PBEsol run on KCl₃ [R-3m] (remark: doubtful) finished: cell length a = 5.049 Å
r2SCAN run on AlZnHf₂ [Pmmm] finished: cell length a = 3.021 Å, unit-cell edge length b = 3.979 Å, lattice parameter c = 6.044 Å, mass per unit volume = 10.27 g/cm3, mean nearest-neighbour distance = 2.916 Å, smallest separation between any zinc atom and another atom = 2.913 Å
PBEsol run on Pb₄S₃Te [C2/c] finished: cell length a = 8.496 Å, unit-cell edge length b = 17.14 Å, lattice parameter c = 7.380 Å, mass per unit volume = 7.943 g/cm3, mean nearest-neighbour distance = 2.943 Å, β (conventional cell) = 125.0 °
r2SCAN+D3(BJ) run on Mo₃Nb₂Se₁₀ [Cm] finished: cell length a = 12.95 Å, unit-cell edge length b = 3.366 Å, lattice parameter c = 15.03 Å, mass per unit volume = 6.679 g/cm3, mean nearest-neighbour distance = 2.542 Å, β (conventional cell) = 106.4 °
PBEsol run on L10 NiFe [P4/mmm], +1.2% [001] uniaxial strain finished: cell length a = 2.462 Å, lattice parameter c = 3.567 Å, mass per unit volume = 8.800 g/cm3, mean nearest-neighbour distance = 2.462 Å, minimum first-shell coordination distance d_min of Ni = 2.462 Å, maximum distance from Ni to its first-shell neighbors = 2.492 Å; vs experiment: unstrained NiFe (tetrataenite, P4/mmm): density = 8.28 g/cm³; unstrained NiFe (tetrataenite, tetraauricupride type, P4/mmm): a = 2.533, c = 3.582 Å (primitive tetragonal cell, Z=1)
r2SCAN run on LiNbO3-type ZnGeO₃ [R3c], (11-20) biaxial strain, ε = -1.6% finished: cell length a = 4.981 Å, lattice parameter c = 12.86 Å, mass per unit volume = 6.619 g/cm3, mean nearest-neighbour distance = 1.883 Å, minimum first-shell coordination distance d_min of O = 1.858 Å, maximum distance from O to its first-shell neighbors = 1.978 Å
r2SCAN+D3(BJ) run on C₇H₉NO₂S [P1], under 2 GPa finished: cell length a = 4.790 Å, unit-cell edge length b = 7.988 Å, lattice parameter c = 9.461 Å, mass per unit volume = 1.673 g/cm3, mean nearest-neighbour distance = 1.158 Å, minimum first-shell coordination distance d_min of N = 1.016 Å; vs experiment: C7H9NO2S (P1): a = 5.156, b = 8.325, c = 9.858 Å (single crystal, 295 K, single-crystal X-ray diffraction, on the paper's own axes)
r2SCAN run on CdZn7S6Se2 [P3m1] finished: cell length a = 3.892 Å, lattice parameter c = 25.64 Å, mass per unit volume = 4.545 g/cm3, mean nearest-neighbour distance = 2.357 Å
r2SCAN run on Pd₄ZrHf₃Ge₄ [Cm], +1% [100] uniaxial strain finished: cell length a = 15.36 Å, unit-cell edge length b = 4.262 Å, lattice parameter c = 7.409 Å, mass per unit volume = 10.55 g/cm3, mean nearest-neighbour distance = 2.611 Å, minimum first-shell coordination distance d_min of Hf = 2.714 Å
r2SCAN run on Al₅Cu₃ [C2/m], under 8 GPa finished: cell length a = 11.14 Å, unit-cell edge length b = 2.711 Å, lattice parameter c = 8.612 Å, mass per unit volume = 5.154 g/cm3, mean nearest-neighbour distance = 2.528 Å, minimum first-shell coordination distance d_min of Cu = 2.527 Å
PBEsol run on CoFe₂B₂ [Immm], under 15 GPa finished: cell length a = 2.985 Å, unit-cell edge length b = 4.258 Å, lattice parameter c = 6.253 Å, mass per unit volume = 8.033 g/cm3, mean nearest-neighbour distance = 1.932 Å, minimum first-shell coordination distance d_min of Fe = 2.121 Å
r2SCAN run on Ge₃Si₅ [Pmm2] finished: cell length a = 3.901 Å, unit-cell edge length b = 3.904 Å, lattice parameter c = 11.04 Å, mass per unit volume = 3.539 g/cm3, mean nearest-neighbour distance = 2.377 Å
r2SCAN run on Pd₂PtFeMn₂ [P4mm], -1.5% [110] uniaxial strain (remark: not the ground state) finished: cell length a = 2.852 Å, lattice parameter c = 10.75 Å, mass per unit volume = 10.90 g/cm3, mean nearest-neighbour distance = 2.668 Å, minimum first-shell coordination distance d_min of Fe = 2.641 Å, maximum distance from Fe to its first-shell neighbors = 2.852 Å
r2SCAN run on gamma-MoC [P-6m2] finished: cell length a = 2.911 Å, lattice parameter c = 2.818 Å, mass per unit volume = 8.671 g/cm3, mean nearest-neighbour distance = 2.193 Å, minimum first-shell coordination distance d_min of C = 2.193 Å, maximum distance from C to its first-shell neighbors = 2.193 Å; vs experiment: a = 2.901, c = 2.786 Å (hexagonal, diffraction database reference), density = 8.774 g/cm³ (WC type, 298 K, theoretical, from lattice constants)
r2SCAN run on AlGeSb [P-3m1] finished: cell length a = 4.266 Å, lattice parameter c = 10.58 Å, mass per unit volume = 4.409 g/cm3, mean nearest-neighbour distance = 2.601 Å
r2SCAN run on Ag2HgSiSe4 [I-42m] finished: cell length a = 5.869 Å, lattice parameter c = 12.02 Å, mass per unit volume = 6.099 g/cm3, mean nearest-neighbour distance = 2.433 Å
r2SCAN run on FeRuBi₂O₆ [P4/mmm] finished: cell length a = 5.582 Å, lattice parameter c = 3.902 Å, mass per unit volume = 9.162 g/cm3, mean nearest-neighbour distance = 2.122 Å
HSE06+D3 run on C₁₈H₁₄O₂Se₂ [P-1], (001) biaxial strain, ε = -1.5% finished: cell length a = 3.888 Å, unit-cell edge length b = 9.942 Å, lattice parameter c = 10.99 Å, mass per unit volume = 1.788 g/cm3, mean nearest-neighbour distance = 1.172 Å, minimum first-shell coordination distance d_min of C = 1.083 Å
HSE06 run on Al₂GaP₃ [Cc], +2% [100] uniaxial strain finished: cell length a = 6.831 Å, unit-cell edge length b = 11.53 Å, lattice parameter c = 6.707 Å, mass per unit volume = 2.904 g/cm3, mean nearest-neighbour distance = 2.368 Å, minimum first-shell coordination distance d_min of Al = 2.367 Å
r2SCAN run on Zn5HgSe3Te3 [P3m1], at 1.5 GPa finished: cell length a = 4.176 Å, lattice parameter c = 20.67 Å, mass per unit volume = 6.100 g/cm3, mean nearest-neighbour distance = 2.511 Å, minimum first-shell coordination distance d_min of Hg = 2.639 Å, maximum distance from Hg to its first-shell neighbors = 2.769 Å
r2SCAN run on CoNiAgCu [Pmm2] finished: cell length a = 2.595 Å, unit-cell edge length b = 4.371 Å, lattice parameter c = 4.470 Å, mass per unit volume = 9.464 g/cm3, mean nearest-neighbour distance = 2.525 Å
r2SCAN run on W₄TiTa [C2/m], +1.6% [010] uniaxial strain finished: cell length a = 10.12 Å, unit-cell edge length b = 3.229 Å, lattice parameter c = 6.329 Å, mass per unit volume = 16.31 g/cm3, mean nearest-neighbour distance = 2.735 Å, minimum first-shell coordination distance d_min of Ti = 2.793 Å
HSE06 run on NbHfSrNaO₆ [F-43m] finished: cell length a = 8.043 Å, mass per unit volume = 6.102 g/cm3, mean nearest-neighbour distance = 2.152 Å
HSE06 run on Cs₆OTe₂ [P-3m1], under 0.5 GPa finished: cell length a = 8.181 Å, lattice parameter c = 6.535 Å, mass per unit volume = 4.684 g/cm3, mean nearest-neighbour distance = 3.082 Å, average distance from the Te site to its 12 nearest neighbors = 4.045 Å
PBEsol run on CuCo₄Zr [F-43m], parallel magnetic moments finished: cell length a = 6.643 Å, mass per unit volume = 8.850 g/cm3, mean nearest-neighbour distance = 2.474 Å
r2SCAN run on Zn₄CuIr₃ [Fmmm] finished: cell length a = 5.985 Å, unit-cell edge length b = 5.997 Å, lattice parameter c = 11.94 Å, mass per unit volume = 13.97 g/cm3, mean nearest-neighbour distance = 2.585 Å
r2SCAN+D3(BJ) run on Pt₂Sn₂TiSe₁₀ [C2/m], under 1.5 GPa finished: cell length a = 32.25 Å, unit-cell edge length b = 3.721 Å, lattice parameter c = 5.679 Å, mass per unit volume = 7.141 g/cm3, mean nearest-neighbour distance = 2.550 Å, minimum first-shell coordination distance d_min of Ti = 2.578 Å
HSE06 run on Zn₂CdSTe₂ [C222], (001) biaxial strain, ε = -2% finished: cell length a = 4.168 Å, unit-cell edge length b = 7.081 Å, lattice parameter c = 9.875 Å, mass per unit volume = 6.044 g/cm3, mean nearest-neighbour distance = 2.589 Å, minimum first-shell coordination distance d_min of Zn = 2.467 Å
r2SCAN run on Ti3Ru3IrPt2Sn3 [Imm2] finished: cell length a = 4.154 Å, unit-cell edge length b = 12.44 Å, lattice parameter c = 7.328 Å, mass per unit volume = 12.14 g/cm3, mean nearest-neighbour distance = 2.744 Å, minimum first-shell coordination distance d_min of Ti = 2.710 Å
PBEsol run on In₂Te [Cm] finished: cell length a = 13.12 Å, unit-cell edge length b = 4.367 Å, lattice parameter c = 6.500 Å, mass per unit volume = 6.703 g/cm3, mean nearest-neighbour distance = 3.059 Å, β (conventional cell) = 108.1 °; vs experiment: In2Te (phase not stated): density = 6.47 g/cm³
r2SCAN run on PdTiGe [P-62m], +0.8% [0001] uniaxial strain finished: cell length a = 6.574 Å, lattice parameter c = 3.746 Å, mass per unit volume = 8.062 g/cm3, mean nearest-neighbour distance = 2.560 Å, minimum first-shell coordination distance d_min of Ti = 2.714 Å, maximum distance from Ti to its first-shell neighbors = 3.025 Å; vs experiment: unstrained PdTiGe (P-62m): a = 6.603, c = 3.7 Å (X-ray diffraction)
r2SCAN+D3(BJ) run on Zr₂HfS₂Te₄ [Cm], (001) biaxial strain, ε = +1.2% finished: cell length a = 20.34 Å, unit-cell edge length b = 3.924 Å, lattice parameter c = 6.541 Å, mass per unit volume = 5.952 g/cm3, mean nearest-neighbour distance = 2.700 Å, minimum first-shell coordination distance d_min of Zr = 2.545 Å